compound	symmetry	functional	result	measured
CuWO4 (cupric tungstate)	#2	r²SCAN+U	largest spin moment within a sphere 0.72 μB	CuWO4 (triclinic cuproscheelite, P-1): ordered moment 0.67 μB (for Cu)
La2Au3Sn	#25	DFT-r2SCAN	interband ε2 (0.5 eV) 66; interband ε2 (0.75 eV) 41; interband ε2 (1 eV) 28; interband ε2 (1.25 eV) 23; interband ε2 (1.5 eV) 18; interband ε2 (2 eV) 15	-
Rb2PaI5Cl	I4mm	r²SCAN+rVV10	energy above hull 29 meV/atom; cohesive energy 3.48 eV/atom; density 4.56 g/cm³; formation energy with spin-orbit coupling -1.567 eV/atom	-
K3Ag2FeF9	#12	r²SCAN+U	formation energy -2.39 eV per atom	-
Co3Ni	#25	DFT-r2SCAN	volume 10.6 Å³ per atom	-
C8H16FeN4Na2O4S2	#14	r²SCAN+rVV10	shear modulus 13.5 GPa; Young's modulus 34.2 GPa; Poisson ratio 0.27; density 1.79 g/cm³; hydrostatic bulk modulus 24.1 GPa; universal anisotropy index 0.37	-
BaYbAsBr	R3m	r²SCAN+rVV10	mean Bader basin volume (Ba) 28.9 Å³; mean Bader basin volume (Yb) 18.6 Å³; mean Bader basin volume (As) 39.8 Å³; mean Bader basin volume (Br) 38.5 Å³	-
LaPd4P2	P42/mnm	DFT-r2SCAN	plasma frequency 3.31 eV; rms Fermi velocity 2.78 ×10⁵ m/s; resistivity times mean free path 14.4 ×10⁻¹⁶ Ω m²; lowest plasma frequency 2.79 eV; highest plasma frequency 4.16 eV; resistivity times mean free path along best axis 9.81 ×10⁻¹⁶ Ω m²	-